Q: What does PBEsol+SOC give for a (0001) thin film of Ru4Co (approx. thickness: 11 Å, orientation: {111} (parent cubic basis), substitution: Cu for outermost Ru)?
A: The theoretical VBM–CBM gap is 0.0 eV.

Q: What does DFT-PBEsol give for Pb4Sn2Te3Se3 (C2/m)?
A: The theoretical VBM–CBM gap is 0.0 eV.

Q: What does GW (G0W0 from HSE06) give for Ba6ZrO8 (Fm-3m)?
A: The theoretical VBM–CBM gap is 4.3 eV.

Task: estimate the DFT-PBEsol result for the (10-10) surface of Co3AuSn2 (P-3m1) (3.7 Å thick film).
Answer: theoretical VBM–CBM gap 0.0 eV

Task: estimate the MS-PBEl result for Lu2Rh5B4 (Fmmm).
Answer: theoretical VBM–CBM gap 0.0 eV

Q: What does DFT-HSE06 give for RbLiH2Br2Cl2 (C2)?
A: The theoretical VBM–CBM gap is 5.7 eV.

Task: estimate the DFT-HSE06 result for Ti6C2O (P42/mnm).
Answer: theoretical VBM–CBM gap 0.0 eV

Task: estimate the DFT-r2SCAN result for a (10-10) thin film of Be3N2 (ca. 7 Å thick, outermost beryllium exchanged for manganese).
Answer: theoretical VBM–CBM gap 0.2 eV

Task: estimate the PBEsol+DMFT result for the (001) surface of Ti6C2N (P42/mnm) (9.2 Å thick film).
Answer: theoretical VBM–CBM gap 0.0 eV

Task: estimate the OFR2 result for Mg2Zn4SeS4Te (Cm).
Answer: theoretical VBM–CBM gap 1.3 eV

Q: What does r²SCAN+D3(BJ) give for the (101) surface of rutile-type IrO2 (5.2 Å thick film)?
A: The theoretical VBM–CBM gap is 0.0 eV.
Experiment gives bulk IrO2 (rutile, P42/mnm) a band gap of 0 eV (metallic, no gap).

Q: What does Hartree-Fock give for BeZnSiGeAs4 (I-4)?
A: The theoretical VBM–CBM gap is 6.9 eV.

Q: What does DFT-HSE06 give for the (100) surface of Sc2Ga3AlN6 (C2/m) (13.6 Å thick film)?
A: The theoretical VBM–CBM gap is 2.1 eV.

Q: What does r²SCAN+D4 give for the (100) surface of AgHg2BSe4 (I-4) (11.5 Å thick film)?
A: The theoretical VBM–CBM gap is 0.8 eV.

Task: estimate the DFT-HSE06 result for the (100) surface of In2AsSb (P4/nmm) (5.7 Å thick film).
Answer: theoretical VBM–CBM gap 0.0 eV
Experiment gives InAs0.50Sb0.50 (alloy, zinc blende, F-43m) a band gap of 0.11 eV (film, 5 K, magneto-infrared transmission).

Task: estimate the DFT-HSE06 result for the (010) surface of Co2P2O7 (P21/c) (4.8 Å film) (remark: not the ground state).
Answer: theoretical VBM–CBM gap 4.2 eV

Task: estimate the vdW-DF result for the (11-20) surface of LaYNi4Sn2 (P-6m2) (4.3 Å film).
Answer: theoretical VBM–CBM gap 0.0 eV

Task: estimate the DFT-HSE06 result for a (100) film of Pd7Cu5 (about 7 Å thick ({10-10} on the underlying hexagonal axes), with Ni for the outermost Cu).
Answer: theoretical VBM–CBM gap 0.0 eV

Q: What does HISS+SOC give for the (100) surface of In5As4Sb (Imm2) (8.7 Å thick film)?
A: The theoretical VBM–CBM gap is 1.6 eV.

Q: What does DFT-HSE06 give for the (110) surface of Pt4Pd5Zn (Pmmm) (4.5 Å thick film)?
A: The theoretical VBM–CBM gap is 0.0 eV.

Task: estimate the HSE12 result for a (001) film of InI2 (about 11 Å thick, with Cl for the outermost I).
Answer: theoretical VBM–CBM gap 3.1 eV

Task: estimate the DFT-HSE06 result for the (100) surface of SrIrBN (P4/nmm) (9.4 Å thick film).
Answer: theoretical VBM–CBM gap 0.0 eV

Q: What does HISS give for the (11-20) surface of BaIrSbO6 (P312) (10.6 Å film)?
A: The theoretical VBM–CBM gap is 2.3 eV.

Q: What does DFT-r2SCAN give for a (001) film of In2HfO5 (about 11 Å thick (on the ordered crystal's own axes), with Ga for the outermost In)?
A: The theoretical VBM–CBM gap is 2.8 eV.